Calculated properties

Formula  Symmetry  Case  experimental value  Theory  Atomic volume [Å³ per atom]
In3Ga3P4As2  Cm  -  -  PBE  25
Ni₄SiGe₃  Pm  P = 1.5 GPa  -  PBEsol  13
HfSiS  P4/nmm  -  volume 16.52 Å³/atom (diffraction)  PBEsol  16
TiMo₃N₄  P2/m  -0.8% biaxial strain parallel to (100)  -  MACE-MPA-0 (machine-learned potential)  10
ReO3-type WO₃  -  +3% biaxial strain parallel to (001)  unstrained WO3 (P21/c): volume 13.24 Å³/atom (diffraction)  LAK  15
GeSiO4  C2221  -0.5% biaxial strain in the (010) plane  -  LDA  13
Li₄Fe₃NiO₈  R3̄m  -  -  PBEsol  8
spinel Ge₃N₄  -  -  -  PBEsol  10
HfZr₃O₈  Amm2  -1% biaxial strain parallel to (001)  -  PBE  11
AuScHf₂O₆  Pmm2  -  -  PBEsol  14
Sn₃GeSi₈  Cm  uniaxial strain ∥ [010]: -2%  -  PBEsol  23
CuPt-ordered Ga₂PAs  -  P = 1 GPa  -  GFN1-xTB (tight binding)  23